First-principles data

Compound & Space group & Case & Functional & Result & lab value \\
\hline
CsAs$_4$F$_{13}$ & I-4, tetragonal & - & HSE06@PBE & calculated largest energy gap near the Fermi level 6.906 eV; calculated occupied-unoccupied gap 6.906 eV & - \\
ε-GaSe & - & free-standing 2D crystal, layer count 4 & PBEsol+D3(BJ) & IP 5.0 eV & GaSe (P-6m2): ionisation energy = 5.4 eV (ultraviolet photoemission in ultrahigh vacuum) \\